| Compound | Symmetry | Theory | Result | observed |
|---|---|---|---|---|
| monoclinic AuSe | C2/m | r2SCAN-L | a 8.926 angstrom; b-axis lattice constant 3.717 angstrom; lattice constant c 6.384 angstrom; β 104.67 degrees | a = 8.363 Å (powder X-ray diffraction, on the paper's own axes) |
| cubic CsSnCl3 | Pm-3m | r2SCAN+D3 | a 5.535 angstrom | a = 5.589 Å (powder XRD) |
| triclinic Cs₂In₂(Te₄O₁₀)(TeO₃)₂ | P1̄ | BEEF-vdW | a 5.913 angstrom; b-axis lattice constant 8.046 angstrom; lattice constant c 11.519 angstrom; lattice angle α 79.46 degrees; β 89.49 degrees; γ 70.45 degrees | - |
| cubic Tm₂S₃ | Ia3̄ | SCAN | a 12.441 angstrom | a = 12.449 Å (θ, Mn2O3 type) |
| spinel HgCr₂S₄ | - | rVV10 | a 10.384 angstrom | a = 10.237 Å (spinel) |
| vacancy-ordered double perovskite Cs₂TeBr₆ | Fm3̄m | vdW-DF2 | a 11.258 angstrom | a = 10.873 Å (diffraction) |
| Heusler Ni₂TiGa | Fm3̄m | MS2 | a 5.820 angstrom | a = 5.88 Å (diffraction) |
| monoclinic NiPS₃ | C2/m | rVV10 | a 5.873 angstrom; b-axis lattice constant 10.175 angstrom; lattice constant c 6.594 angstrom; β 106.93 degrees | a = 5.811, b = 10.089, c = 6.628 Å (monoclinic layered, on the paper's own axes) |
| pyrochlore Y2Ti2O7 | Fd-3m | HSE06 | a 10.067 angstrom | a = 10.097 Å (303 K, powder XRD) |
| orthorhombic RuGa₂ | Fddd | rVV10 | a 4.826 angstrom; b-axis lattice constant 8.354 angstrom; lattice constant c 8.812 angstrom | a = 8.19, c = 8.712 Å (orthorhombic TiSi2 type, ceramic, powder XRD, on the paper's own axes) |
| A15 Mo3Al | Pm-3n | HSE06 | a 4.918 angstrom | a = 4.95 Å (A15) |
| monoclinic LiN₃ | C2/m | r²SCAN | a 5.549 angstrom; b-axis lattice constant 3.298 angstrom; lattice constant c 4.853 angstrom | a = 5.627, b = 3.319, c = 4.979 Å (on the paper's own axes) |
| chalcopyrite AgGaSe₂ | - | RPBE | a 6.146 angstrom; lattice constant c 11.378 angstrom | a = 5.99 Å (powder X-ray diffraction) |
| cubic Tl₂Cd₂(SO₄)₃ | P2₁3 | r2SCAN+rVV10 | a 10.254 angstrom | a = 10.385 Å (langbeinite) |
| Sm2Mn3Sb4S12 | C2/m | PBE+U | a 20.206 angstrom; b-axis lattice constant 3.907 angstrom; lattice constant c 15.009 angstrom; β 125.97 degrees | - |
| spinel ZnCr₂O₄ | - | r2SCAN+D3 | a 8.294 angstrom | a = 8.327 Å (spinel, X-ray diffraction) |